How well do first-principles methods describe Sr2P2Se6 (P21/c)?

Volume
- calculated, PET-MAD-S 1.6 (machine-learned potential): 27.34 Å³/atom
- calculated, DFT (PBEsol): 25.94 Å³/atom
- calculated, r2SCAN meta-GGA: 27.41 Å³/atom
- calculated, HSEsol: 26.23 Å³/atom
- calculated, HSE06 hybrid DFT: 27.54 Å³/atom
- calculated, MACE-MPA-0 (machine-learned potential): 28 Å³/atom
- calculated, DFT (PBE): 27.81 Å³/atom
- calculated, r²SCAN+rVV10: 26.68 Å³/atom
- measured: 26.68 Å³/atom (diffraction)